How well do first-principles methods describe CH7NO (Pbca)?

Volume: lab: 8.34 Å³/atom (180 K, diffraction); 8.01 Å³/atom (4 K, diffraction) | calculated: r2SCAN+rVV10 7.38 Å³/atom